Calculated properties

Q: What does DFT (PBE) give for NiGa$_{2}$Se$_{4}$ (I-42m, no. 121) (under biaxial strain of +1% in the (001) plane, other dimensions fixed)?
A: The total magnetic moment per atom is 0.28 μ_B/atom.

Task: estimate the DFT (PBE) result for Ca$_{3}$AsSb (Pmm2, no. 25) (-1% (001) biaxial strain).
Answer: largest As–ligand distance in the first coordination shell 3.018 Å and strain perpendicular to the (001) plane 0.664 %

Q: What does PBE+D3(BJ) give for GaBNSb (P-6m2, no. 187) (under an applied pressure of 1 GPa)?
A: The V/N is 18.7 A^3/atom.

Task: estimate the PET-OMat-S (machine-learned potential) result for BaWO3 (Pm-3m).
Answer: polycrystalline shear modulus in the Voigt-Reuss-Hill approximation 63.44 GPa, polycrystalline Young's modulus (Hill) 166.2 GPa, elastic constant C$_{11}$ 239.4 GPa, elastic constant C$_{12}$ 98.70 GPa, elastic constant C$_{44}$ 59.21 GPa and ν (Hill average) 0.310

Q: What does WC give for Mg$_{3}$PAs (Pmm2, no. 25)?
A: The E$_{form}$ is -0.57 eV per atom.

Task: estimate the SevenNet-l3i5 (machine-learned potential) result for IrMn (P4/mmm, no. 123) (+1.2% (001) biaxial strain).
Answer: V/N 13.1 A^3/atom
When unstrained IrMn (P4/mmm) is measured, the volume is 13.53 Å³/atom (diffraction).

Task: estimate the SevenNet-l3i5 (machine-learned potential) result for Sr2HfPbO6 (P4/mmm).
Answer: E$_{form}$ -2.49 eV per atom

Q: What does DFT (PBEsol) give for a freestanding sheet of TaSe$_{2}$ (biaxial strain ε$_{∥}$ = +2%)?
A: The work function is 5.52 eV.

Task: estimate the revTPSS result for ZrSiC2 (P3m1) (remark: doubtful: it includes the strain energy of another functional's geometry).
Answer: E$_{form}$ -0.13 eV per atom

Q: What does DFT (PBE) give for BaMnSb2 (I4/mmm) (+1% biaxial strain in the (001) plane)?
A: The strain perpendicular to the (001) plane is -0.860 %.

Task: estimate the DFT (PBE) result for HfGeO$_{4}$ (Cmmm, no. 65).
Answer: V/N 11.4 A^3/atom
Experiment gives HfGeO4 (I41/a) a volume of 10.34 Å³/atom (diffraction).

Task: estimate the GW (G0W0 from PBE) result for CsPbBr2I (P4/mmm) (+0.8% biaxial strain in the (100) plane).
Answer: calculated direct gap E$_{g}$,dir 2.099 eV

Task: estimate the RPBE result for α-YAl$_{3}$.
Answer: V/N 20.2 A^3/atom

Q: What does DFT (PBE) give for TiMoRu2 (P4/mmm)?
A: The density of states within about 0.2 eV of the Fermi energy is 0.750 states/eV per atom and the average band velocity magnitude at E$_{F}$ is 4.377 10⁵ m/s.

Task: estimate the r2SCAN meta-GGA result for ordered Cd$_{0.5}$Mg$_{0.5}$S$_{0.5}$Se$_{0.5}$ (Pmm2, no. 25).
Answer: harmonic mean of the directional hole effective masses 0.475 m_e

Task: estimate the r2SCAN meta-GGA result for HfSiCSn (R3m, no. 160) (under an applied pressure of 3 GPa).
Answer: density of states within about 0.2 eV of the Fermi energy 0.365 states/eV per atom

Q: What does DFT-LDA give for ordered In$_{0.2}$Ga$_{0.4}$Al$_{0.4}$P (Imm2, no. 44)?
A: The effective mass of electrons is 0.35 m_e.

Q: What does DFT (PBEsol) give for CoCu$_{3}$ (Cmmm, no. 65) (uniaxial strain ε = +2% along [100])?
A: The unit cell dimension a is 5.154 Å, the b lattice parameter is 7.090 Å, the unit-cell parameter c is 2.456 Å, the crystallographic density D$_{x}$ is 9.235 g/cm³, the average nearest-neighbor distance is 2.456 Å and the d$_{min}$(Cu–first shell) is 2.456 Å.

Task: estimate the rev-vdW-DF2 result for AuBiNH (R3m).
Answer: E$_{form}$ 0.65 eV per atom

Task: estimate the TASK result for NaLiS2 (P3m1) (+1.5% biaxial strain in the (0001) plane, other dimensions held).
Answer: calculated band gap 2.19 eV

Q: What does SevenNet-0 (machine-learned potential) give for Hf$_{2}$TiSnO$_{8}$ (P2, no. 3)?
A: The V/N is 12.0 A^3/atom.

Q: What does DFT (PBEsol) give for Ti$_{4}$WC$_{5}$ (R-3m, no. 166) (+2% axial strain along [0001] at fixed cross-section)?
A: The density of states within about 0.2 eV of the Fermi energy is 0.229 states/eV per atom, the E$_{strain}$ is 6.316 meV atom⁻¹ and the uniaxial normal stress (compression negative) is 10.41 GPa.

Q: What does DFT (PBEsol) give for LaBi (Fm-3m) (on the lattice of LaSb)?
A: The average nearest-neighbor distance is 3.224 Å and the average nearest-neighbor distance at the 6-coordinate Bi site is 3.224 Å.

Q: What does PBE+D2 give for CdZrCSe (P3m1, no. 156)?
A: The calculated band gap is 0.80 eV.